First-principles data

Calculations on C49 HfSi2 with DFT (r2SCAN) yield a volume of 16.2 Å³ per atom. Experimentally, it has a volume of 16.23 Å³/atom (diffraction).
With DFT (r2SCAN), we obtain for LaNi5In (P63/mmc) a volume of 14.8 Å³ per atom.
Calculations on SrAg4Sb2 (R-3m) with rev-vdW-DF2 yield a volume of 23.1 Å³ per atom. In the lab, SrAg4Sb2 (R-3m) shows a volume of 23.19 Å³/atom (295 K, diffraction).
With DFT (r2SCAN), we obtain for AgRuO4 (I41/a) a volume of 12.9 Å³ per atom.
Calculations on Ge3Ir2Te3 (R-3) with DFT (r2SCAN) yield a volume of 22.9 Å³ per atom.
With DFT (r2SCAN), we obtain for Ca8N5 (F-43m) a volume of 20.4 Å³ per atom.
Calculations on Nb8AlC4 (C2/m) with DFT (r2SCAN) yield a volume of 14.3 Å³ per atom.
Calculations on Zr6AlC4 (Cmcm) with DFT (r2SCAN) yield a volume of 15.4 Å³ per atom.
With hybrid DFT (HSE06), we obtain for Zr3GeO8 (I-42m) a volume of 10.9 Å³ per atom. Measurements on Zr3GeO8 (I-42m) find a volume of 10.91 Å³/atom (diffraction).
Calculations on InGa3O6 (Cm) with hybrid DFT (HSE06) yield a volume of 11.8 Å³ per atom.
Calculations on LaCr3(BO3)4 (R32) with r2SCAN+U yield a volume of 10.0 Å³ per atom.
Calculations on Ti10In3Sb3 (P-62m) with DFT (r2SCAN) yield a volume of 18.9 Å³ per atom.
With DFT (r2SCAN), we obtain for Ag2CdSiTeSe3 (Cm) a volume of 27.1 Å³ per atom.
Calculations on KHg2Cl5 (P21/m) with r2SCAN+rVV10 yield a volume of 27.1 Å³ per atom.
Calculations on LiSrN (P42/mmc) with rev-vdW-DF2 yield a volume of 17.9 Å³ per atom.
With DFT (r2SCAN), we obtain for Zr2ZnC (Cmcm) a volume of 16.4 Å³ per atom.
With r2SCAN+U, we obtain for Li3UO4 (I4/mmm) a volume of 10.5 Å³ per atom.
With DFT (r2SCAN), we obtain for Mg2NiTa2O8 (C2/c) a volume of 10.9 Å³ per atom.
With DFT (r2SCAN), we obtain for BaRuO4 (P21/c) a volume of 17.2 Å³ per atom.
With DFT (r2SCAN), we obtain for ScOsSi (Pnma) (no spin) a volume of 16.1 Å³ per atom.
With DFT (r2SCAN), we obtain for Gd2Mn2Si2C (C2/m) a volume of 16.8 Å³ per atom.
With optB86b-vdW, we obtain for SnH4 (C2/c) a volume of 15.6 Å³ per atom.
Calculations on MgVO3 (P-1) with r2SCAN+U yield a volume of 10.0 Å³ per atom. Experiment gives MgVO3 (Cmmm) a volume of 13.88 Å³/atom (diffraction).
With r2SCANh, we obtain for HgP2 (P63/mmc) a volume of 23.7 Å³ per atom.